(100) TeSe surface (C2), film 22.3 angstroms in thickness by GGA-PBEsol => theoretical band gap 0.28 eV; vs experimental value: bulk Se0.5Te0.5 (alloy, P3121): optical gap 0.75 eV (approximate, nominal composition, optical absorption)
HfO2 (P4_2/nmc) by LDA => theoretical band gap 4.48 eV; vs experimental value: HfO2 (monoclinic, P21/c): band gap 5.7 eV
alpha-GeSe (Pnma), 2D sheet, number of layers: 2 by SCAN => theoretical band gap 1.12 eV; vs experimental value: GeSe (Pnma): band gap 1.26 eV (nanostructure, 4 layers, diffuse reflectance)
(001) rutile WO2 surface (P4_2/mnm), film 8.0 angstroms in thickness by GGA-PBEsol => theoretical band gap 0.00 eV